## Sb$_2$B$_3$N$_3$TeBr (P321)
r²SCAN+rVV10 results
incompressibility: 52 GPa

## CaCu2O2 (I41/amd)
r²SCAN+U+rVV10 results
incompressibility: 98 GPa

## lithium oxide (Fm-3m)
r²SCAN results
incompressibility: 87 GPa
experiment: bulk modulus 90 GPa (anti-fluorite)

## infinite-layer SrCuO2 (P4/mmm)
r²SCAN+U results
incompressibility: 123 GPa

## LiGa$_3$GeBiSb (R3m)
r²SCAN+D4 results
incompressibility: 53 GPa

## K$_7$Ti$_7$SbTe$_{13}$ (P1)
r²SCAN results
incompressibility: 33 GPa

## Mn2NbSi (Fm-3m)
r²SCAN results
incompressibility: 246 GPa

## LiZn2ScS4 (P-3m1)
r²SCAN+rVV10 results
incompressibility: 66 GPa

## Ba$_3$Os$_4$O$_{12}$ (Im-3m)
r²SCAN results
incompressibility: 201 GPa

## Mn$_2$FeCo$_2$ (R-3m)
r²SCAN results
incompressibility: 139 GPa

## Y$_3$ScO$_6$ (R-3)
r²SCAN results
incompressibility: 156 GPa

## Nb$_2$FeB$_2$ (P4/mbm)
r²SCAN results
incompressibility: 247 GPa

## Fe$_7$Co$_3$Al$_{10}$ (P4/mmm)
r²SCAN results
incompressibility: 147 GPa

## beryllium nitride (Ia-3d)
r²SCAN results
incompressibility: 220 GPa

## CsRbSc$_6$In$_6$(NO$_2$)$_2$F$_{40}$ (P-1)
r²SCAN results
incompressibility: 23 GPa

## NiAs-type MgTe (P63/mmc)
r²SCAN+rVV10 results
incompressibility: 52 GPa

## BaSe$_2$S (Cmm2)
r²SCAN+rVV10 results
incompressibility: 39 GPa

## Ca$_2$LuY$_2$Co$_5$C$_5$ (Pmmm)
r²SCAN results
incompressibility: 113 GPa

## Cd$_4$TeSe$_3$ (P-4m2)
r²SCAN+rVV10 results
incompressibility: 51 GPa

## base-centered orthorhombic (BCO) nitinol
r²SCAN results
incompressibility: 168 GPa
experiment: TiNi (phase not stated): bulk modulus 140 GPa

## LiCo$_3$Ni$_4$H$_2$ (P-3m1)
r²SCAN results
incompressibility: 173 GPa

## tetrataenite (FeNi)
r²SCAN results
incompressibility: 196 GPa

## Mn$_3$BeB$_{16}$ (P2/m)
r²SCAN results
incompressibility: 260 GPa

## Zr3TaMn3 (P6mm)
r²SCAN results
incompressibility: 102 GPa

## Mn$_2$MoGe (Fm-3m)
PBEsol results
incompressibility: 268 GPa

## MnFeSbO$_6$ (Pmn2$_1$)
r²SCAN+U results
incompressibility: 202 GPa

## SbO(PO4) (C2/c)
r²SCAN+rVV10 results
incompressibility: 101 GPa

## Li$_3$BaCuTe$_3$ (Pmm2)
r²SCAN+rVV10 results
incompressibility: 37 GPa

## YAlO3 (Imma)
r²SCAN results
incompressibility: 207 GPa
experiment: YAlO3 (Pnma): bulk modulus 204 GPa (room-temperature measured value quoted from Poirier)

## K2Nb3SbO11 (P1)
r²SCAN results
incompressibility: 159 GPa

## Hf$_2$Sn$_4$Ta$_2$O$_{13}$ (P1)
r²SCAN results
incompressibility: 114 GPa

## BiAlTa₆ (No. 210)
r²SCAN results
incompressibility: 166 GPa